{"formula": "elpasolite Cs2KGaF6", "case": "+3% uniaxial strain along [001]", "xc": "r²SCAN", "CBM effective mass [m₀]": 0.48}
{"formula": "Pd1 Ta4", "sg": "I4/m", "case": "at 5 GPa", "xc": "HSE", "density of states N(E) averaged over approximately EF ± 0.2 eV [states/eV per atom]": 0.668}
{"formula": "Fe5 Ni3", "sg": "Cmmm", "xc": "MACE-MPA-0 (machine-learned potential)", "remark": "without LO-TO splitting", "highest Γ-point phonon frequency [cm-1]": 236}
{"formula": "C6H5I2N", "sg": "P2_12_12_1", "case": "+1% biaxial strain in the (010) plane", "xc": "AK13", "theoretical E_gap [eV]": 3.32}
{"formula": "C6 Ge1 Hf6 Sn1", "sg": "R3m", "xc": "SevenNet-0 (machine-learned potential)", "cell volume per atom [Å^3/atom]": 17.3}
{"formula": "C14H12Ag2F6N4S4", "sg": "P-1", "xc": "r²SCAN+D3(BJ)", "theoretical E_gap [eV]": 1.71}
{"formula": "PdNi2In", "sg": "I-4m2", "xc": "WC", "remark": "doubtful: it includes the strain energy of another functional's geometry", "formation energy from the elements [eV per atom]": -0.17}
{"formula": "Ag1 Cd2 Cu3 Si2 Te8", "sg": "C2", "xc": "PET-OMAD-S (machine-learned potential)", "formation energy from the elements [eV per atom]": -0.11}
{"formula": "Ag6Pd", "sg": "R-3", "xc": "HSE", "density of states N(E) averaged over approximately EF ± 0.2 eV [states/eV per atom]": 0.236, "shear modulus (VRH average) [GPa]": 33.83, "E_Hill [GPa]": 90.93, "elastic stiffness coefficient c11 [GPa]": 151.8, "elastic stiffness coefficient c12 [GPa]": 73.28, "elastic stiffness coefficient c13 [GPa]": 65.68}
{"formula": "Cr1 V8 W1", "sg": "C2/m", "xc": "HSE", "remark": "doubtful: it relaxed to a cell whose proportions differ from the given one's by over 8%", "formation energy from the elements [eV per atom]": 0.06}
{"formula": "HfPd2Cu", "sg": "Pmmn", "xc": "GGA-PBEsol", "density of states N(E) averaged over approximately EF ± 0.2 eV [states/eV per atom]": 0.400, "ΔE relative to I4/mmm [meV per atom]": 15.64}
{"formula": "Al1 Ga1 In5 P7", "sg": "R3m", "case": "+2.4% biaxial strain in the (0001) plane, other dimensions held", "xc": "r²SCAN", "avg. NN distance rNN [Å]": 2.506, "smallest first-neighbour distance of aluminum [Å]": 2.373, "longest Al bond length in the first coordination shell [Å]": 2.510}
{"formula": "Mg4 O5 Sn1", "sg": "I4", "xc": "r²SCAN", "formation energy from the elements [eV per atom]": -2.48}
{"formula": "Cl6 Pb1 Ra1", "sg": "R-3", "xc": "r²SCAN", "remark": "doubtful", "CBM effective mass [m₀]": 1.19}
{"formula": "Ag12 Al5 Sn1", "sg": "P-62m", "xc": "GAM", "density of states N(E) averaged over approximately EF ± 0.4 eV [states/eV per atom]": 0.312}
{"formula": "C9 F5 N1", "sg": "P-1", "xc": "rVV10", "cell volume per atom [Å^3/atom]": 12.9}
{"formula": "Ba5As3", "sg": "P63/mcm", "case": "+3% biaxial strain in the (0001) plane", "xc": "r²SCAN", "density of states N(E) averaged over approximately EF ± 0.4 eV [states/eV per atom]": 0.417, "average of the two in-plane principal stresses (tension taken as positive) [GPa]": 2.031}
{"formula": "F6 N1 O2 Ta1", "sg": "C2/m", "case": "at 1 GPa", "xc": "HSE06+BSE", "binding energy of the lowest zero-momentum exciton [eV]": 3.293, "lowest dipole-allowed exciton energy [eV]": 4.207, "589 nm refractive index with excitonic contributions included": 1.579}
{"formula": "Cr1 N2 W1", "sg": "R3m", "case": "spins 120° spiral", "xc": "DFT-LDA", "density of states N(E) averaged over approximately EF ± 0.4 eV [states/eV per atom]": 0.533, "maximum local spin moment [μ_B]": 1.625}
{"formula": "Al5 Au1 Mo1 Ti1", "sg": "Pmm2", "xc": "PET-MAD-S 1.6 (machine-learned potential)", "bulk modulus B [GPa]": 127}
{"formula": "Ca2 Ge1 Sn1 Zn2", "sg": "P-6m2", "xc": "r²SCAN", "elastic stiffness coefficient c33 [GPa]": 56.18, "elastic stiffness coefficient c44 [GPa]": 33.84, "Poisson's ratio (Voigt–Reuss–Hill average)": 0.201, "longitudinal acoustic velocity (polycrystalline average) [km/s]": 4.604, "transverse elastic wave velocity in the polycrystal [km/s]": 2.816, "Debye temperature from elastic constants [K]": 323.6}
{"formula": "C14H12Cl6Si2", "sg": "P-1", "case": "+1.5% biaxial strain in the (001) plane", "xc": "HSE06+BSE", "binding energy of the lowest zero-momentum exciton [eV]": 1.949, "lowest dipole-allowed exciton energy [eV]": 4.317, "589 nm refractive index with excitonic contributions included": 1.830}
{"formula": "Co1 Ge1 V1", "sg": "P-43m", "xc": "DFT-LDA", "density of states N(E) averaged over approximately EF ± 0.4 eV [states/eV per atom]": 0.562}
{"formula": "Ga1 O4 Os1", "sg": "P2_1/c", "case": "+1% biaxial strain in the (100) plane, other dimensions held", "xc": "GGA-PBEsol", "density of states N(E) averaged over approximately EF ± 0.4 eV [states/eV per atom]": 0.567, "strain energy [meV per atom]": 3.130, "average of the two in-plane principal stresses (tension taken as positive) [GPa]": 5.116}
{"formula": "Bi2 Sb1 Te3", "sg": "P-3m1", "case": "-3% uniaxial strain along [0001]", "xc": "rev-vdW-DF2", "cell volume per atom [Å^3/atom]": 33.6}
{"formula": "Ga2 Te5", "sg": "I4/m", "case": "+2.25% shear strain between [001] and [100]", "xc": "GGA-PBEsol", "remark": "doubtful", "hole effective mass (harmonic mean over directions) [m₀]": 0.289}
{"formula": "ReNiSn", "sg": "P-43m", "xc": "GGA-PBEsol", "density of states N(E) averaged over approximately EF ± 0.4 eV [states/eV per atom]": 1.021, "spin polarisation in the vicinity of the Fermi level [%]": 0.74, "maximum local spin moment [μ_B]": 0.192, "total energy with respect to the F-43m-ordered phase [meV per atom]": -77.64}
{"formula": "O6 Sr1 Ta2", "sg": "P-31m", "case": "-1.2% biaxial strain in the (10-10) plane", "xc": "HSE", "theoretical E_gap [eV]": 6.02, "observed": "unstrained O6 Sr1 Ta2 (Pnma): band gap 4.4 eV (powder, diffuse-reflection absorption spectroscopy)"}
{"formula": "Ti3Co5", "sg": "Cmmm", "case": "+1% uniaxial strain along [001], other dimensions held", "xc": "GGA-PBEsol", "avg. NN distance rNN [Å]": 2.438, "smallest first-neighbour distance of cobalt [Å]": 2.396, "longest Co bond length in the first coordination shell [Å]": 2.784}
{"formula": "Hf1 S6 Ta1 V1", "sg": "R-3", "case": "R-3 order with 0% unlike pairs", "xc": "r²SCAN+D3(BJ)", "total magnetic moment per atom [μ_B/atom]": 0.18}
{"formula": "S4 Sc5 Se1", "sg": "Immm", "case": "-1% uniaxial strain along [100]", "xc": "r²SCAN", "lattice parameter a [Å]": 3.682, "cell length b [Å]": 5.270, "unit cell dimension c [Å]": 18.70, "mass per unit volume [g/cm^3]": 3.954, "avg. NN distance rNN [Å]": 2.594, "smallest first-neighbour distance of sulfur [Å]": 2.563}
{"formula": "As3 Mo2 P5 W2", "sg": "Cm", "case": "at 1.5 GPa", "xc": "r²SCAN", "density of states N(E) averaged over approximately EF ± 0.4 eV [states/eV per atom]": 0.191}